RbCuMgS2 (space group Cmme) by GGA-PBEsol → Debye temperature from elastic constants 200.1 K
MoS2 (space group P42/mnm) by SCAN → mean atomic volume 18.4 Å3/atom [measured: MoS2 (R3m): volume 17.68 Å³/atom (diffraction)]